Simulation summary

Crystal	Space group	Case	Theory	Remark	Result	experiment
Si2N2O	Cc, no. 9	-	r2SCAN	-	static permittivity 6	Si2N2O (Cmc21): static permittivity 4.8 (ceramic, at 10 GHz)
Li3InAl2Se6	I-4	-	PBEsol	-	volume 24 Å³/atom	-
Mg2Hg2ZnS5	R3m, no. 160	-	HLE17	-	calculated band gap 1.7 eV	-
Ge2BiSbS5	Cm, no. 8	using the Ge2BiSbSe5 cell parameters	mBJ	-	calculated smallest direct gap 0.860 eV	-
wurtzite GaP	P63mc	+1.6% uniaxial strain along [11-20]	LDA	-	energy relative to the unstrained cell 2.162 meV/atom; uniaxial stress, positive in tension 2.196 GPa	-
ordered Mg0.4Zn0.6Te	I-4m2, no. 119	under uniaxial strain of -0.75% in the [110] direction	r2SCAN	-	mean transverse strain 0.279 %	-
Mg4HgS2Se3	R3m, no. 160	shear strain of +3.6% between the [11-20] and [0001] directions	LDA	-	calculated smallest direct gap 0.604 eV	-
Hf3SSeTe4	P3m1	-	r2SCAN+rVV10	-	elastic constant C33 34.66 GPa; elastic constant C44 11.36 GPa; Poisson's ratio (Hill average) 0.212	-
Sc4Pd3PtBi4	P-43m, no. 215	-	r2SCAN	-	shear modulus (Hill average) 42.28 GPa; Young's modulus (Hill average) 111.0 GPa; elastic constant C11 145.3 GPa; elastic constant C12 75.30 GPa; elastic constant C44 47.96 GPa; Poisson's ratio (Hill average) 0.312	-
Ag2ZnSnSTe3	Cm, no. 8	-	PET-OMat-S (machine-learned potential)	-	lowest optical phonon at the zone centre (negative if imaginary) 33.80 cm⁻¹	-
Sb2S3	P21/c	-1.6% biaxial strain in the (010) plane	rVV10	without LO-TO splitting	top optical phonon 320 cm-1	-
W2Cu	P-3m1, no. 164	-	HSE06	-	lowest optical phonon at the zone centre (negative if imaginary) 74.36 cm⁻¹	-
Mg2AlBiO6	R3, no. 146	-	PBEsol	-	energy of formation -2.2 eV/atom	-
LaPd2Al	Pmmn	-	PBEsol	without LO-TO splitting	top optical phonon 312 cm-1	-
ilmenite MgTiO3	-	-	LDA	-	volume 10 Å³/atom	volume 10.26 Å³/atom (diffraction)
BeZnSe2	R3m	-	AFQMC	-	cohesive energy 3.438 eV/atom	-
CsK3AuCl3	Pm-3m, no. 221	-	LDA	-	bulk modulus 20 GPa	-
Na2LiGaI4	I4/mmm, no. 139	-	r2SCAN	-	density 3.979 g/cm³; mean distance to the nearest neighbour 3.108 Å; lattice constant a 6.437 Å; lattice constant c 12.70 Å; mean distance from Na to its 6 nearest neighbours 3.207 Å; mean distance from Li to its 6 nearest neighbours 3.140 Å	-
Zn2HgGe3As6	C2, no. 5	-	r2SCAN	-	energy of formation -0.1 eV/atom	-
CsYS2	P6_3/mmc, no. 194	-	r2SCAN	-	calculated band gap 2.6 eV	-
MgHgZn2Se4	R3m, no. 160	-	PBEsol	-	bulk modulus 55 GPa	-
ZrRuRhGa	F-43m	-	PBEsol	-	lowest optical phonon at the zone centre (negative if imaginary) 182.0 cm⁻¹	-
C54-TiSi2	-	biaxially strained by -2.4% in the (001) plane	r2SCAN	-	longest distance from Ti to its first shell of neighbours 2.712 Å; strain normal to the (001) plane 0.593 %	-
CdO	Fm-3m	-0.8% uniaxial strain along [001]	r2SCAN+D3(BJ)	-	volume 13 Å³/atom	unstrained CdO (Fm-3m): volume 12.94 Å³/atom (diffraction)
FeGa2Si	P6_3/mmc, no. 194	biaxially strained by -3.6% in the (0001) plane	r2SCAN	-	density of states within about 0.2 eV of the Fermi level 0.399 states/eV per atom; energy relative to the unstrained cell 46.41 meV/atom; mean in-plane stress, positive in tension -16.55 GPa	-
HgCd3S2Te2	P3m1, no. 156	-	HSE06	-	volume 30 Å³/atom	-
CsLi2SeCl	I4mm, no. 107	-	PBEsol	-	energy of formation -1.5 eV/atom	-
GeSe2O8	C2/m, no. 12	-	HSE06+D3	doubtful: it relaxed to a cell whose proportions differ from the given one's by over 8%	calculated band gap 4.9 eV	-
ordered Sc0.6Al0.4N	R-3m, no. 166	-	SCAN0	-	calculated smallest direct gap 3.805 eV	-
Zr2CSn MAX phase	-	-	MS1	-	density of states within about 0.2 eV of the Fermi level 0.389 states/eV per atom	-
Mg4AuCu	I422, no. 97	-	r2SCAN	-	density 5.250 g/cm³; mean distance to the nearest neighbour 2.735 Å; lattice constant a 6.500 Å; lattice constant c 5.355 Å; mean distance from the Au site to its 10 nearest neighbours 2.747 Å	-
Sr3SeO6	R-3, no. 148	-	r2SCAN	-	calculated band gap 3.6 eV	-